Computed values

formula, symmetry, system, theory, remark, result, measured
TaCr2AlC2, P63/mmc, -, r²SCAN+rVV10, -, formation energy per atom -0.4 eV/atom, -
LiZrRhPb, F-43m, -, DFT-PBEsol, -, theoretical band gap 1.3 eV, -
carbon dioxide-III, -, under 1 GPa pressure, DFT (LDA), -, conduction-band effective mass 1.52 mₑ, -
monoclinic Ba₄PbSeI₂, #10, -3% equibiaxial strain in (001), DFT-PBEsol, -, strain energy Es 8.132 meV atom⁻¹; mean in-plane stress σ∥ (positive = tensile) -1.044 GPa, -
trigonal NaLiZrF₆, #149, -, PET-OMat-S (machine-learned potential), -, G_VRH 25.17 GPa; Young's modulus (Voigt–Reuss–Hill average) 64.47 GPa; stiffness matrix element C11 75.63 GPa; stiffness matrix element C12 31.03 GPa; stiffness matrix element C13 34.92 GPa; stiffness matrix element C33 89.73 GPa, -
triclinic C₄H₁₂I₄N₂, #2, -, DFT-PBEsol, -, low-frequency dielectric constant 10, -
rhombohedral Y₂Zr₂Rh₃, #166, +0.5% equibiaxial strain in (0001), PET-OMat-S (machine-learned potential), -, V/N 21 A^3/atom, -
tetragonal ordered CaSe₀.₈Te₀.₂, #87, -, DFT-r2SCAN, -, V/N 28 A^3/atom, -
monoclinic MnFe₃, #10, -, MEAM (force field), -, V/N 12 A^3/atom, -
orthorhombic La₃TiO₄Cl₅, #62, -2% equibiaxial strain in (100), DFT-r2SCAN, -, hole conductivity effective mass (directional harmonic mean) 0.925 mₑ; strain energy Es 6.552 meV atom⁻¹; mean in-plane stress σ∥ (positive = tensile) -2.751 GPa, -
rhombohedral LaCuPO, #166, -, MACE-MPA-0 (machine-learned potential), -, compression modulus 113 GPa, -
monoclinic ordered In₀.₅Ga₀.₅P₀.₇₅As₀.₂₅, #6, +0.75% equibiaxial strain in (001), DFT-PBEsol, -, V/N 24 A^3/atom, -
Pd2AlGe, P21/c, on the lattice of Pd2AlSn, DFT-r2SCAN, -, theoretical band gap 0.0 eV, -
cubic Fe₅Al₃, #229, -1% equibiaxial strain in (001), DFT (LDA), -, net magnetization 0.5 μB per atom, -
monoclinic NiPtTe₁₀, #12, -, BEEF-vdW, -, theoretical band gap 0.0 eV, -
tetragonal SrCuSeF, #129, -1.5% equibiaxial strain in (001), RS-DDH, -, theoretical Eg (direct) 2.667 eV; median of the energy distribution of optical transitions 7.302 eV, "SrCuSeF (P4/nmm): optical gap = 2.8 eV (at an unstated temperature, by optical transmission, on a film)"
tetragonal Ta₅Mn₃, #123, "+2.25% strain along [001], no Poisson relaxation", DFT-r2SCAN, -, density of states within about 0.2 eV of the Fermi energy 0.318 states/eV per atom; stress along the uniaxial loading direction (positive for tension) 8.415 GPa, -
rhombohedral Na₄CdAs₂, #166, "(0001) biaxial strain, ε∥ = +2.4%, ε⊥ = 0", DFT-r2SCAN, -, conduction-band effective mass 0.18 mₑ, -
SnCd5Se3TeS2, Cm, -, DFT-PBEsol, -, formation energy per atom -0.5 eV/atom, -
1T-titanium disulfide, -, applied [11̄00]–[112̄0] shear of +3%, DFT-r2SCAN, -, density of states within about 0.2 eV of the Fermi energy 0.074 states/eV per atom, -
orthorhombic CdPb₃SSe₃, #71, "Imm2 ordering, 42% unlike pairs", DFT-r2SCAN, -, hole conductivity effective mass (directional harmonic mean) 0.120 mₑ; median of the energy distribution of optical transitions 3.156 eV; configurational energy (Amm2 ordering taken as zero) 1.688 meV atom⁻¹, -
monoclinic Ti₃SnO₈, #3, uniaxial strain ∥ [100]: +1.5%, GFN1-xTB (tight binding), -, hole conductivity effective mass (directional harmonic mean) 1.241 mₑ; strain energy Es 1.325 meV atom⁻¹; stress along the uniaxial loading direction (positive for tension) 3.002 GPa, -
tetragonal Pb₂NbO₄, #139, in the Ba₂NbO₄ lattice, DFT-r2SCAN, -, density of states within about 0.2 eV of the Fermi energy 0.430 states/eV per atom, -
cubic PuB₁₂ (plutonium dodecaboride), #225, -, DFT-PBEsol, -, density of states within about 0.4 eV of the Fermi energy 0.256 states/eV per atom; spin polarisation in the vicinity of the Fermi level 29.60 %; maximum site-projected spin moment 3.983 Bohr magnetons, -
CdGe2, R-3m, on the lattice of MgGe2, DFT-r2SCAN, -, compression modulus 80 GPa, -
β-lead(II) oxide, -, -, optB88-vdW, doubtful: it relaxed to a cell whose proportions differ from the given one's by over 8%, V/N 20 A^3/atom, volume = 19.08 Å³/atom (diffraction)
monoclinic copper germanium sulfide, -, -, DFT-HSE06, -, theoretical band gap 1.3 eV, "band gap = 1.65 eV (powder, 295 K, quantum-efficiency edge)"
C6H16O14, P-1, at 8 GPa, rVV10, -, conduction-band effective mass 0.69 mₑ, -
orthorhombic V₂S₅ (vanadium pentasulfide), #59, -, HSE06+D3, -, theoretical band gap 1.3 eV, -
C6H13ClN2, Cmc21, -, r²SCAN+D3(BJ), -, V/N 8 A^3/atom, "volume = 8.37 Å³/atom (120 K, diffraction)"
orthorhombic ordered Mg₀.₅Cd₀.₅SiAs₂, #42, -, DFT-r2SCAN, -, density 4.331 g/cm3; mean nearest-neighbour distance 2.445 Å, -
tetragonal zircon bismuth vanadate, #141, -, mBJ+SOC, -, theoretical Eg (direct) 2.840 eV, -